Calculated properties

formula, space group, case, theory, remark, cell volume per atom [Å³ per atom], experiment
Hf3ZrSiCN2, "Pm, No. 6", "SL with (m, n) = (1, 1)", DFT-PBE, -, 13.7, -
Ti2AlSb, Pmmm, -, DFT-PBE, -, 17.8, -
ZrTaW, "Imma, No. 74", -, DFT-PBEsol, -, 18.6, -
rock-salt AlP, Fm-3m, -, GFN1-xTB (tight binding), -, 17.4, -
PdCuInBi, "P3m1, No. 156", -, DFT-r2SCAN, -, 20.6, -
Zr2GeSiO8, "Pm, No. 6", -, SevenNet-0 (machine-learned potential), -, 11.0, -
rock-salt chromium mononitride, "Fm-3m, No. 225", -, DFT-r2SCAN, not the ground state; doubtful, 9.2, volume = 8.92 Å³/atom (diffraction)
GeSi3, P3m1, -, DFT-PBEsol, -, 20.7, -
ZnCdHg4S2Te4, P3m1, 1 + 1 superlattice, DFT (LDA), -, 29.4, -
LuSbPNF2, "Pm, No. 6", "SL with (m, n) = (2, 2)", PET-MAD-S 1.6 (machine-learned potential), -, 18.0, -
Mg2ZnCuO4, P-6m2, 1 + 1 superlattice, SevenNet-0 (machine-learned potential), -, 11.4, -
NiIr, "Pmmn, No. 59", "SL with (m, n) = (2, 2)", PET-OMat-S (machine-learned potential), -, 12.8, -
CdHg2STe2, "P3m1, No. 156", -, PET-MAD-S 1.6 (machine-learned potential), -, 32.1, -
NiCuAl, I4mm, -, DFT-PBE, -, 12.2, -
BaSrPt2As2, "P-3m1, No. 164", "SL with (m, n) = (1, 1)", DFT (LDA), -, 23.8, -
VWSi2C4, P3m1, 1 + 1 superlattice, DFT-PBE, -, 11.4, -
GeS2 (germanium(IV) sulfide), "Ibam, No. 72", -, PBE+D3(BJ), -, 25.4, GeS2 (I-42d): volume = 22.88 Å³/atom (diffraction)
Hf3Zr3AlSn, "R-3, No. 148", "SL with (m, n) = (2, 2)", DFT-PBEsol, -, 20.8, -
KTlTeCl6, "F-43m, No. 216", "SL with (m, n) = (1, 1)", DFT-r2SCAN, -, 28.9, -
ordered Zr0.5Ti0.5Se2, "P-3m1, No. 164", "SL with (m, n) = (2, 2)", PBE+D3(BJ), -, 22.2, Zr0.5Ti0.5Se2 (P2/m): volume = 23.13 Å³/atom (diffraction)
K4Cl2IBr, "P2/m, No. 10", "SL with (m, n) = (1, 1)", DFT-PBE, -, 37.0, -
ordered Mg0.5Hg0.5O, "P3m1, No. 156", -, DFT-r2SCAN, -, 14.4, -
ordered Hf0.5Ti0.5N, "C2/m, No. 12", -, DFT (LDA), -, 10.2, -
InGa3As2SbP, Pm, 2 + 2 superlattice, PET-OMAD-S (machine-learned potential), -, 24.7, -